Calculated properties

Compound  Space group  Case  Functional  Remark  Result  measured
Al₃Cu₃Ru₄  C2/m, no. 12  under biaxial strain of +1.5% in the (001) plane  PET-OMAD-S (machine-learned potential)  -  volume 12.9 Å³ per atom  -
RuSi  Fm-3m  -  AM05  -  formation energy 0.00 eV per atom  RuSi (phase not stated): formation enthalpy -84.5 kJ/mol (298 K)
Sn₈AuNi  C222, no. 21  -  MACE-MPA-0 (machine-learned potential)  -  shear modulus (Hill average) 13.45 GPa; Young's modulus (Hill average) 37.23 GPa  -
MoGeSi  I4mm, no. 107  -  PBEsol  -  density of states within about 0.2 eV of the Fermi level 0.124 states/eV per atom  -
CSi₃  Fmm2, no. 42  -  PBE  -  bulk modulus 117 GPa  -
B2 MgAg  Pm-3m  -  PBEsol  -  lattice constant a 3.282 Å; density 6.206 g/cm³; mean distance to the nearest neighbour 2.843 Å  a = 3.31 Å (β', powder, 295 K, slightly Ag-rich, 17.34 wt% Mg, X-ray diffraction), density 6.111 g/cm³ (beta', single crystal, 77 K)
CdCuSSe  P3m1  at 4 GPa  PBE  -  density of states within about 0.2 eV of the Fermi level 0.585 states/eV per atom; mean Fermi velocity 3.661 10⁵ m/s  -
CdTl₂Se₂O₆  R-3m, no. 166  -  PBE  -  hole mass (harmonic mean over directions) 1.594 m_e  -
Al₃Ta₃C₅  P6₃/mmc, no. 194  uniaxial [1-100] strain of +1%, laterally clamped  PBEsol  -  density of states within about 0.4 eV of the Fermi level 0.264 states/eV per atom; energy relative to the unstrained cell 1.216 meV/atom; uniaxial stress, positive in tension 4.440 GPa  -
tin  Imma, no. 74  -4.5% biaxial strain in (001), no Poisson relaxation  PET-OMAD-S (machine-learned potential)  doubtful  energy relative to the unstrained cell 52.77 meV/atom; mean in-plane stress, positive in tension -7.906 GPa  -
Al₆Cu₂Ir  I4/mmm, no. 139  at 3 GPa  PW91  -  volume 16.2 Å³ per atom  -
W₂Ta₃C₅  I4/mmm, no. 139  under biaxial strain of +1.6% in the (001) plane  PBE  -  strain normal to the (001) plane -0.665 %  -
boron nitride  P-6m2, no. 187  [11-20] axis strained uniaxially by -1.5%  HSE06@PBE  -  calculated band gap 5.63 eV  unstrained BN (P-6m2): optical gap 6.04 eV (deep-UV cryogenic micro-photoluminescence of the exciton)
InCuAg₂Au  R3m, no. 160  at 6 GPa  LDA  doubtful  density of states within about 0.2 eV of the Fermi level 0.257 states/eV per atom  -
TiO2  P42/nmc  on the lattice of HfO2  GW (G0W0 from PBE)  -  calculated band gap 2.90 eV  unstrained TiO2 (anatase, I41/amd): band gap 3.2 eV
Al₄Eu  I4/mmm, no. 139  -  r²SCAN+rVV10  -  magnetic moment 1.41 μB per atom  saturation moment per atom 1.36 μB (tetragonal BaAl4-type, single crystal, in a saturating field, 2 K, magnetisation versus field)
ZnYbS₂  R-3m, no. 166  at 2 GPa  PBE  -  volume 18.9 Å³ per atom  -
TiMoHfO₆  P3m1, no. 156  -  MACE-MPA-0 (machine-learned potential)  without LO-TO splitting  highest zone-center phonon 554 cm⁻¹  -
BiSbSeTe2  -  sheet  HSE06  -  calculated smallest direct gap 1.389 eV  -
CoFeCr₂O₆  R3, no. 146  -  SevenNet-0 (machine-learned potential)  -  lowest optical phonon at the zone centre (negative if imaginary) 107.6 cm⁻¹  -
Sn₄S₅Se₃  -  2D sheet, +0.5% in-plane uniaxial strain perpendicular to the shortest lattice vector  LDA  -  mean distance to the nearest neighbour 2.585 Å; height between the outermost atoms 3.055 Å; shortest distance from Sn to its first shell of neighbours 2.552 Å; longest distance from Sn to its first shell of neighbours 2.668 Å; transverse strain in the plane -0.121 %  -
GaInSSe  -  2D sheet  PBEsol  doubtful  ionization energy 5.90 eV  -
WTi3N4  P-3m1  -  PET-OMAD-S (machine-learned potential)  -  lowest optical phonon at the zone centre (negative if imaginary) 111.6 cm⁻¹  -
GaAlAs2  P-4m2  -  PBEsol  doubtful  static dielectric constant 13.8  -
TlMo₃Te₃  P6₃/m, no. 176  [11-20] axis strained uniaxially by -1.5%  PBEsol  -  volume 24.7 Å³ per atom  unstrained TlMo3Te3 (P63/m): volume 25.20 Å³/atom (diffraction)
Ti₂LaKO₆  Pmm2, no. 25  -  PBE  -  electron effective mass 0.95 electron masses  -
GaInY2N4  P2/m  -  PBEsol  -  density 6.874 g/cm³; mean distance to the nearest neighbour 2.290 Å; lattice constant a 5.534 Å; lattice constant b 3.358 Å; lattice constant c 5.785 Å; β of the conventional cell 110.0 °  -
VTaCSi  R3m, no. 160  -  LDA  -  formation energy -0.47 eV per atom  -
TiTa₂Hf₂Se₁₀  P3m1, no. 156  under biaxial strain of +0.5% in the (0001) plane  PBE+D3(BJ)  -  strain normal to the (0001) plane -0.226 %  -
Ru5NiGe3Si3  Imm2  -  rSCAN  -  density of states within about 0.4 eV of the Fermi level 0.404 states/eV per atom  -
NiMn  R-3m, no. 166  -  PBEsol  doubtful  density 9.170 g/cm³; mean distance to the nearest neighbour 2.421 Å; lattice constant a 2.421 Å; lattice constant c 12.16 Å; mean distance from the Mn site to its 12 nearest neighbours 2.442 Å  -
fluorite-type lanthanum dihydride  -  [001] axis strained uniaxially by +1.5%  r2SCAN  without LO-TO splitting  highest zone-center phonon 958 cm⁻¹  -